Simulation summary

Compound, Space group, measured, Method, Volume [A^3/atom]
cubic perovskite HgCsF3, "Pm-3m, #221", volume 19.09 Å³/atom (diffraction), WC, 19.2
Ag2CdNI, P4/mmm, -, PET-OMAD-S (machine-learned potential), 19.0
cubic K2SiF6, "Fm-3m, #225", volume 14.99 Å³/atom (diffraction), PBEsol, 14.6
AuSc2LiO4, "C2/m, #12", -, PBE, 13.6
NiIrSi2, "Pmn2_1, #31", -, PBE, 13.5
ordered Al0.5In0.5P, "P-4m2, #115", -, GFN1-xTB (tight binding), 23.8
ZnYCsTe3, "Cmcm, #63", "volume 35.46 Å³/atom (153 K, diffraction)", PET-MAD-S 1.6 (machine-learned potential), 36.6
B2SbP, "P-4m2, #115", -, PBE+D3(BJ), 14.3
rhombohedral TiBaO3, -, volume 12.85 Å³/atom (diffraction), PBEsol, 12.9
Hg2ZnTeS2, Imm2, -, PET-MAD-S 1.6 (machine-learned potential), 26.6
chalcopyrite GaCuSe2, -, "volume 21.76 Å³/atom (293 K, diffraction)", PBE, 22.9
In5Ag4Au3, "Cm, #8", -, PBE, 21.1